Simulation summary

LuNi₄Ga₂Al (R3̄m), biaxial ε_∥ = +1%, (101̄0) plane | r2SCAN | density of states within about 0.2 eV of the Fermi level 0.443 states/eV per atom | energy relative to the unstrained cell 1.572 meV/atom | mean in-plane stress, positive in tension 1.874 GPa
SbSeCl (Pm) | RPA@r2SCAN (remark: doubtful: it includes the strain energy of another functional's geometry) | energy relative to the P21/m order 136.6 meV/atom
A15 V₃Pd | AM05 | density of states within about 0.2 eV of the Fermi level 1.639 states/eV per atom
Ba2AgAl (R3m) | MACE-MPA-0 (machine-learned potential) (remark: without LO-TO splitting) | highest zone-center phonon frequency 198 cm-1
Cu₂MnHfS₄ (Fmm2) | PBEsol+U | mean electron effective mass 0.58 m_e
theta-Al₂O₃ | WC | theoretical band gap 4.43 eV; vs expt.: band gap 7.4 eV (θ)
C₁₆H₂Br₂F₁₀N₄ (P1̄), P = 6 GPa | HSE06+D3 | lattice constant a 4.519 Å | lattice constant b 8.229 Å | lattice constant c 9.569 Å | density 2.904 g/cm³ | mean distance to the nearest neighbour 1.335 Å | shortest distance from C to its first shell of neighbours 1.074 Å; vs expt.: C16H2Br2F10N4 (P-1): a = 4.959, b = 8.559, c = 10.259 Å (single crystal, 100 K, single-crystal X-ray diffraction, on the paper's own axes)
Co₇Au (Fm3̄m), at the lattice parameters of Co₇Cu | EAM (force field) | shear modulus (Hill average) 65.98 GPa | Young's modulus (Hill average) 180.1 GPa | elastic constant C11 262.8 GPa | elastic constant C12 202.4 GPa | elastic constant C44 110.6 GPa | Poisson's ratio (Hill average) 0.365
C₁₂H₁₆Cl₄N₂O₆Pt (P1̄), P = 4 GPa | HSE06+D3(BJ) (remark: without LO-TO splitting) | highest zone-center phonon frequency 3721 cm-1
SiS (C2/m) | LDA | volume 22.0 Å³/atom
C₄H₁₀N₂O₂ (Pnma), biaxial ε_∥ = +1.6%, (100) plane | rVV10 | volume 9.6 Å³/atom; vs expt.: unstrained C4H10N2O2 (Pnma): volume 10.03 Å³/atom (293 K, diffraction)
Ca₂LuNi₇P₃ (I4̄m2), at the lattice parameters of Ca₂LuPt₇P₃ | HSE06 | density of states within about 0.4 eV of the Fermi level 0.406 states/eV per atom
Hf₄FeGa (P4/mcc) | PBEsol | volume 18.5 Å³/atom
C₆H₅ClN₂ (P1̄) | r2SCAN+D4 (remark: doubtful) | hole mass (harmonic mean over directions) 4.207 m_e
Ba₅SrLa₂In₈ (I4/mmm), biaxial ε_∥ = -1%, (100) plane | vdW-DF | density of states within about 0.4 eV of the Fermi level 0.723 states/eV per atom
NaCaPbNbO6 (F-43m) | r2SCAN | mean electron effective mass 0.30 m_e